r2SCAN predicts that the gallium chromium sulfide GaCr5S8 (Cm) has a theoretical band gap of 1.2 eV.
r2SCAN+rVV10 predicts that BPS4 (P222) has a theoretical band gap of 2.6 eV. Measurements on BPS4 (alloy, Ibam) find a band gap of 3.3 eV (UV-vis-NIR spectroscopy).
HSE06 predicts that C15H11Cl2NO4 (P-1) has a theoretical band gap of 2.8 eV.
r2SCAN predicts that the silver titanium tin sulfide Ag2TiSnS4 (Pmn2_1) has a theoretical band gap of 1.3 eV.
HSE06 predicts that C7H7ClCuNO (P2_1/c) has a theoretical band gap of 2.4 eV.
HSE06 predicts that C11H11NO5Zn (P2_1) has a theoretical band gap of 5.1 eV.
r2SCAN gives Sc4Ti2Ge3N3 (C2/c) a theoretical band gap of 0.0 eV.
HSE06 predicts that LaTiF7 (P21/c) has a theoretical band gap of 6.7 eV.
HSE06 gives HgMo(SO4)2 (R-3) a theoretical band gap of 1.2 eV.
r2SCAN gives the ytterbium aluminum carbide YbAl2C2 (P-3m1) a theoretical band gap of 0.0 eV.
r2SCAN predicts that PbP6N12H4 (Fmm2) has a theoretical band gap of 4.2 eV.
HSE06 predicts that BaCa2MgSi2O8 (P-3) has a theoretical band gap of 6.9 eV.
HSE06 gives Pb6Se5S (C2/m) a theoretical band gap of 0.7 eV.
HSE06 gives the francium cobalt sulfide Fr2CoS2 (Ibam) a theoretical band gap of 3.1 eV.
HSE06 predicts that the silver platinum sulfide AgPt2S3 (P-3m1) has a theoretical band gap of 0.9 eV.
HSE06 gives the lutetium magnesium iron oxide Lu2MgFeO6 (P-1) a theoretical band gap of 2.2 eV.
HSE06 predicts that the potassium calcium cobalt fluoride K2CaCoF6 (P2/m) has a theoretical band gap of 5.2 eV.
r2SCAN gives the rubidium potassium indium fluoride RbK2In3F12 (R-3m) a theoretical band gap of 5.4 eV.
HSE06 gives Ag2MgGeS4 (I-4) a theoretical band gap of 2.4 eV.
HSE06 predicts that the rubidium neodymium yttrium selenide Rb2NdYSe4 (P2/m) (remark: 4f levels left out) has a theoretical band gap of 2.7 eV.
r2SCAN+rVV10 gives C28H24Cl2CuN16O8 (P-1) a theoretical band gap of 1.9 eV.
r2SCAN gives the Sc-Pt-Ga compound Sc2PtGa (P2_1/m) a theoretical band gap of 0.0 eV.
HSE06 predicts that the cesium promethium zirconium selenide Cs2Pm2ZrSe6 (C2/m) (remark: 4f levels left out) has a theoretical band gap of 2.2 eV.
HSE06 gives C4H12O3P2 (C2/c) a theoretical band gap of 7.3 eV.